First-principles data

Task: estimate the HSE06 result for La1 Lu1 O6 Sc1 Y1 (space group R3, #146).
Answer: theoretical Eg^dir 5.555 eV

Q: What does PBE+D3(BJ) give for B4 N3 P1 (space group Imm2, #44)?
A: The cell parameter a is 2.671 Å, the b-axis lattice constant is 13.36 Å, the c is 4.725 Å, the calculated density is 2.289 g/cm^3 and the mean NN distance is 1.513 Å.

Task: estimate the WC result for W2Mo2S7Se (space group Pm).
Answer: electron effective mass 0.67 mₑ

Task: estimate the PBEsol result for Mn1 Mo1 Ni2 (space group Pmmm, #47) (remark: not the ground state).
Answer: mean atomic volume 11.8 Å³/atom

Task: estimate the PET-OMat-S (machine-learned potential) result for MnP-type FeP (space group Pnma) (+1.12% shear strain between [010] and [001]).
Answer: strain energy 0.690 meV per atom and shear component of the stress tensor 1.752 GPa

Q: What does MACE-MPA-0 (machine-learned potential) give for CdCuO2 (space group P3m1)?
A: The C44 is 8.93 GPa, the Poisson's ratio (Hill) is 0.428, the longitudinal wave velocity of the polycrystalline aggregate is 4.372 km s⁻¹, the polycrystalline shear wave velocity is 1.552 km s⁻¹ and the elastic Debye temperature θD is 216.8 K.

Task: estimate the PET-OMat-S (machine-learned potential) result for Pb3Ga8 (space group Immm).
Answer: min. optical phonon freq. at Γ (imag. as negative) -31.28 cm^-1

Q: What does PET-OMat-S (machine-learned potential) give for zinc-blende SiGe (space group F-43m)?
A: The Voigt–Reuss–Hill shear modulus is 53.24 GPa, the isotropic Young's modulus in the Voigt–Reuss–Hill (VRH) scheme is 128.3 GPa, the C11 is 125.0 GPa, the C12 is 46.09 GPa and the C44 is 65.08 GPa.

Q: What does HSE06 give for a sheet of Sn6MgZnO8 (+4% biaxial strain in its plane) (remark: doubtful)?
A: The E_vac − E_CBM is 2.00 eV.

Task: estimate the MACE-MPA-0 (machine-learned potential) result for Ca1 O6 Sr1 Ti2 (space group I-42m, #121) (-1.6% biaxial strain in the (001) plane).
Answer: strain energy 5.712 meV per atom and half-trace of the in-plane stress tensor (compression negative) -4.907 GPa

Q: What does PBE+D3(BJ) give for Al1 B2 N2 P1 (space group Cm, #8)?
A: The mean atomic volume is 11.2 Å³/atom.

Q: What does PBE+D3 give for Al2 As1 Sb1 (space group R3m, #160) (remark: without LO-TO splitting)?
A: The highest phonon wavenumber at q = 0 (without LO–TO splitting) is 356 cm^-1.

Task: estimate the PBE result for Cl3 Cs2 I3 Pb2 (space group P-4m2, #115).
Answer: electron effective mass 0.36 mₑ

Task: estimate the PET-OMAD-S (machine-learned potential) result for Ir11 Ni1 (space group P-6m2, #187) (at 2 GPa).
Answer: min. optical phonon freq. at Γ (imag. as negative) 28.98 cm^-1

Task: estimate the PBEsol result for Nb3VN4 (space group P-6m2).
Answer: DOS within ~0.2 eV of EF 0.152 states/eV per atom

Q: What does PBE0@PBE give for hexagonal LiO (space group P63/mmc)?
A: The theoretical Eg^dir is 5.227 eV.
Experimentally, it has an optical gap of 3.0 eV (powder, 295 K, UV/Vis diffuse reflectance).